Simulation summary

crystal, symmetry, system, theory, remark, volume [Å³/atom], observed
L12 Pt3Ge, Pm-3m, -, DFT-PBEsol, -, 15.0, -
cubic GaS, Fm-3m, -, PET-MAD-S 1.6 (machine-learned potential), -, 17.6, GaS (P63/mmc): volume 21.57 Å³/atom (diffraction)
tetragonal MnCu2Zn, P4/mmm, -, DFT-PBEsol, -, 12.1, -
trigonal KLuFeCl6, P312, -, DFT-r2SCAN, -, 28.6, -
trigonal TiSnPtSe6, P312, at 6 GPa, rev-vdW-DF2, -, 20.9, -
C, C2/m, +0.5% uniaxial strain along [100], MEAM (force field), doubtful: it relaxed to a cell whose proportions differ from the given one's by over 8%, 6.0, "unstrained C (Fd-3m): volume 5.67 Å³/atom (293 K, diffraction)"
tetragonal Zn2Cd2S3Se, P4/mmm, -, DFT-PBEsol, -, 18.6, -
orthorhombic IrNiPd4, Amm2, +0.75% biaxial strain in the (001) plane, MACE-MPA-0 (machine-learned potential), -, 14.7, -